Young's modulus: calculated and measured

zinc-blende ZnS
- calculated, DFT (PBEsol): 90.6 GPa
- calculated, DFT-LDA: 97.3 GPa
- calculated, DFT (PBE): 85.44 GPa
- calculated, LAK: 90.2 GPa
- calculated, r2SCAN meta-GGA: 93 GPa
- measured: 75 GPa (zincblende)
- measured: 74.5 GPa (zinc blende)

δ-Ni2Al3
- calculated, DFT (PBEsol): 227.6 GPa
- calculated, PET-OMat-S (machine-learned potential): 208.9 GPa
- calculated, r2SCAN meta-GGA: 244 GPa
- calculated, HSE06 hybrid DFT: 238.4 GPa
- calculated, PET-OMAD-S (machine-learned potential): 215.1 GPa
- measured: 224 GPa

powellite (CaMoO4)
- calculated, DFT (PBEsol): 95.44 GPa
- calculated, rev-vdW-DF2: 99.8 GPa
- calculated, DFT-LDA: 101 GPa
- calculated, r²SCAN+rVV10: 110 GPa
- calculated, HSE06 hybrid DFT: 97.8 GPa
- measured: 103 GPa

ErPdBi (F-43m)
- calculated, DFT (PBEsol): 112 GPa
- calculated, DFT (PBE): 97.6 GPa
- calculated, rev-vdW-DF2: 102 GPa
- calculated, OFR2: 113 GPa
- calculated, r2SCAN meta-GGA: 111 GPa
- measured: 110 GPa (half-Heusler, polycrystal, spark plasma sintered, PEM)

B1 ZrN
- calculated, PET-OMAD-S (machine-learned potential): 339.1 GPa
- calculated, HSE06 hybrid DFT: 410.5 GPa
- calculated, PBE0: 412 GPa
- calculated, DFT-LDA: 420.5 GPa
- calculated, r2SCAN meta-GGA: 394.4 GPa
- measured: 510 GPa (fcc)
- measured: 500 GPa (cubic)

Zr3Al3C5 (P63/mmc)
- calculated, DFT (PBEsol): 382 GPa
- calculated, r²SCAN+rVV10: 396 GPa
- calculated, r2SCAN meta-GGA: 392 GPa
- calculated, DFT-LDA: 399 GPa
- measured: 374 GPa (ceramic)

sillimanite (Al2SiO5)
- calculated, r2SCAN meta-GGA: 239 GPa
- calculated, r²SCAN+rVV10: 240 GPa
- measured: 236 GPa (sillimanite, single crystal, isotropic average)
- measured: 235.9 GPa (sillimanite)

C15 NbCo2 (Fd-3m)
- calculated, r2SCAN meta-GGA: 231 GPa
- calculated, DFT (PBEsol): 335 GPa
- calculated, PET-OMat-S (machine-learned potential): 282.2 GPa
- calculated, r²SCAN+rVV10: 242 GPa
- calculated, HSE06 hybrid DFT: 311.9 GPa
- measured: 290 GPa (nanoindentation)

CuFeS2 (I-42d)
- calculated, r2SCAN meta-GGA: 73 GPa
- measured: 69.9 GPa (tetragonal chalcopyrite, ceramic, 300 K, derived from ultrasonic sound velocities)

orthorhombic CsPbBr3 (Pnma)
- calculated, PBE0: 18.5 GPa
- calculated, DFT (PBEsol): 18.2 GPa
- calculated, DFT (PBE): 17.5 GPa
- calculated, r2SCAN meta-GGA: 18.8 GPa
- calculated, HSE06 hybrid DFT: 18.6 GPa
- measured: 15.8 GPa

trigonal Te
- calculated, DFT-LDA: 61.08 GPa
- calculated, PBE+D3: 50.82 GPa
- calculated, DFT (PBEsol): 58.15 GPa
- calculated, r2SCAN meta-GGA: 27.84 GPa
- calculated, DFT (PBE): 37.01 GPa
- measured: 41 GPa
- measured: 42 GPa (hexagonal)
- measured: 41.2 GPa (291 K)

ZrO2 (Fm-3m)
- calculated, DFT-LDA: 314 GPa
- calculated, vdW-DF-cx+U: 285.3 GPa
- calculated, DFT (PBE): 300.1 GPa
- measured: 200 GPa (cubic, ceramic, 293 K)
- measured: 210 GPa (cubic)